First-principles data

[evGW0@r2SCAN] SrTiO3 in R3c: calculated minimum direct band gap = 4.075 eV [expt.: SrTiO3 (cubic perovskite, Pm-3m): smallest direct gap 3.77 eV (single crystal, 300 K, spectroscopic ellipsometry)]
[rigid-ion Morse (force field)] strontium zirconium oxide Sr6ZrO8 in Fm-3m, No. 225 (remark: without LO-TO splitting): highest phonon wavenumber at q = 0 (without LO–TO splitting) = 682 cm^-1